{"compound": "TiMoAl4", "space_group": "P2/c", "method": "DFT-r2SCAN", "atomic volume [Å³/atom]": 16}
{"compound": "baddeleyite-type HfO2", "system": "under an applied pressure of 5 GPa", "method": "DFT-PBEsol", "atomic volume [Å³/atom]": 11, "experiment": "HfO2 (P21/c) at ambient pressure: volume = 11.53 Å³/atom (diffraction)"}